formula  symmetry  system  method  remark  result  measured
calcite-type zinc carbonate  -  point defect Na_Zn, 1 in 8  PBE  -  theoretical largest gap near EF 3.798 eV; theoretical E_gap (HOMO-LUMO) 0.000 eV  -
bixbyite In2O3  Ia-3  -  HSE06@PBE  -  theoretical largest gap near EF 2.279 eV; theoretical E_gap (HOMO-LUMO) 2.279 eV  band gap 2.9 eV (bixbyite, direct)
Al₃GaN₄  P3m1  point defect Si_Ga (site 1 of 2), 25% Si  HSE06  -  theoretical largest gap near EF 2.390 eV; theoretical E_gap (HOMO-LUMO) 0.000 eV  Al0.75Ga0.25N (alloy, wurtzite, P63mc): band gap 5.25 eV (film, 300 K, deep-UV photoluminescence)
CsRbIn₂Te₄  C2  point defect As_Te (site 2 of 2), 1 in 16  PBEsol  -  theoretical largest gap near EF 1.141 eV; theoretical E_gap (HOMO-LUMO) 0.149 eV  -
trigonal cesium antimony bromide  -  -  PBE+D3(BJ)  -  theoretical largest gap near EF 2.001 eV; theoretical E_gap (HOMO-LUMO) 2.001 eV  optical gap 2.3 eV (powder)
Sn₂S₃Se  Ima2  -  PBEsol  -  theoretical largest gap near EF 0.749 eV; theoretical E_gap (HOMO-LUMO) 0.749 eV  -
MgZnSe₂  R-3m  point defect Li_Zn, 1 in 7  PW91  -  theoretical largest gap near EF 0.665 eV; theoretical E_gap (HOMO-LUMO) 0.000 eV  -
BaPbSSe  R3m  neutral point defect V_Pb, 28-atom cell  PBEsol  -  theoretical largest gap near EF 1.811 eV; theoretical E_gap (HOMO-LUMO) 0.000 eV  -
thiogallate-type cadmium aluminum selenide  -  point defect Bi_Cd, 1 in 5  HSE06@PBE  -  theoretical largest gap near EF 1.714 eV; theoretical E_gap (HOMO-LUMO) 0.708 eV; total spin moment ms of the cell 1 μB; largest atomic spin magnetic moment 0.213 μB  undoped CdAl2Se4 (I-4): band gap 3.08 eV (13 K, optical energy gap)
CuAlTi₂O₆  R3  -  HSE06  -  theoretical largest gap near EF 2.209 eV; theoretical E_gap (HOMO-LUMO) 2.209 eV  -
Ga₈Se₇S  P1  neutral point defect V_Se (site 6 of 7), 32-atom cell  PBE+D3(BJ)  -  theoretical largest gap near EF 0.291 eV; theoretical E_gap (HOMO-LUMO) 0.211 eV  -
Li4PbSe2I2  P4/mmm  neutral Pb-on-I antisite (4-fold site), 36-atom cell  HSEsol  doubtful  theoretical largest gap near EF 0.275 eV; total spin moment ms of the cell 1 μB  -